Computed values

Crystal; Symmetry; Case; Theory; Result; lab value
R-manganese dioxide; -; +1.5% equibiaxial strain in (001); DFT-PBE; "lattice parameter along the a axis 9.431 Å; cell length b 2.913 Å; c-axis length 4.504 Å; density 4.666 g/cm3; average nearest-neighbour interatomic distance 1.899 Å; distance from oxygen to the closest atom in its first coordination shell 1.890 Å"; "MnO2 (Pnma): a = 9.269 Å (single crystal, 295 K, single-crystal X-ray diffraction, on the paper's own axes); unstrained MnO2 (ramsdellite, Pnma): density 4.874 g/cm³ (from unit cell)"
TiHfPb2O6; P4/mmm; pressure: 5 GPa; DFT-PBEsol; "lattice parameter along the a axis 4.000 Å; c-axis length 7.918 Å; density 9.656 g/cm3; average nearest-neighbour interatomic distance 2.120 Å; distance from oxygen to the closest atom in its first coordination shell 1.898 Å; first-shell O bond distance (max.) 2.061 Å"; -
Pb2Na2Cl3I3; P-4m2; pressure: 2 GPa; DFT-PBE; "lattice parameter along the a axis 5.542 Å; density 4.065 g/cm3; average nearest-neighbour interatomic distance 3.062 Å; distance from iodine to the closest atom in its first coordination shell 3.024 Å; first-shell I bond distance (max.) 3.919 Å; (V − V0)/V0 -9.385 %"; -
ordered GaTe0.5Se0.5; P-3m1; [1-100] axis strained uniaxially by +0.75%; PBE+D3(BJ); "lattice parameter along the a axis 3.954 Å; c-axis length 16.23 Å; density 5.253 g/cm3; average nearest-neighbour interatomic distance 2.518 Å; distance from selenium to the closest atom in its first coordination shell 2.528 Å; first-shell Se bond distance (max.) 2.536 Å"; -